* tetragonal ordered SrHf0.5Ti0.5O3 in P4/mmm, #123: G0W0+BSE optical reflectance for 589 nm light 14.45 %, n at 589 nm 2.226
* CdFeC2O6 in R-3, spins alternating (0001) planes: r2SCAN meta-GGA V/N 10.5 Å^3/atom
* orthorhombic Y4AgAuZn2 in Pmm2, #25: MACE-MPA-0 (machine-learned potential) compression modulus 64 GPa
* tetragonal Rh3Ni3Ru2Al8 in P4/mmm, #123: PET-OMat-S (machine-learned potential) (remark: without LO-TO splitting) highest Γ-point phonon frequency 382 cm⁻¹
* tetragonal ordered Mg2Ga0.5In2.5 in P4/mmm, #123: DFT (PBEsol) average DOS within approximately ±0.2 eV of the Fermi level 0.383 states/eV per atom
* B1 tantalum monocarbide, +1.6% uniaxial strain along [110]: r2SCAN+rVV10 calculated bandgap energy 0.00 eV
* monoclinic C4H8N2O4 in C2/m, #12, +2.4% shear strain between [100] and [010]: HSE06+D3 (remark: doubtful) mh* (harmonic average over directions) 5.925 m₀
* rhombohedral In4Ga2AlP7 in R3m, #160, -0.5% uniaxial strain along [1-100]: r2SCAN meta-GGA calculated min. direct gap 1.130 eV
* tetragonal ordered ScTe0.5Se0.5 in P4/mmm, #123: PET-OMAD-S (machine-learned potential) V/N 22.1 Å^3/atom
* rhombohedral Tl4MnPbF12 in R-3m, #166, at 6 GPa: HSE06 hybrid DFT largest atomic spin magnetic moment 2.849 Bohr magnetons
* rock-salt yttrium mononitride, +1% uniaxial strain along [001]: DFT (PBEsol) V/N 14.4 Å^3/atom [lab value: unstrained YN (Fm-3m): volume 14.50 Å³/atom (diffraction)]
* orthorhombic BaP2O4H4 in Ccce, #68, +1% uniaxial strain along [001], other dimensions held: HSE06+D3(BJ) electron effective mass 0.71 m₀
* cubic mercury(I) fluoride in F-43m, #216: r2SCAN+D3(BJ) crystallographic density Dx 8.521 g/cm³, average nearest-neighbor distance ⟨dNN⟩ 2.404 angstrom, a 5.552 angstrom, smallest separation between any mercury atom and another atom 2.404 angstrom [lab value: HgF (I4/mmm): density 8.73 g/cm³]
* monoclinic TaPt4Se10 in C2/m, #12: rev-vdW-DF2 average DOS within approximately ±0.4 eV of the Fermi level 0.393 states/eV per atom
* monoclinic Fe3PtNi4 in C2/m, #12, -4.5% biaxial strain in the (010) plane, other dimensions held: r2SCAN meta-GGA net magnetic moment μ 1.45 μB per atom
* hexagonal Zr5Bi4 in P63/mcm, #193: DFT (PBEsol) average DOS within approximately ±0.4 eV of the Fermi level 0.671 states/eV per atom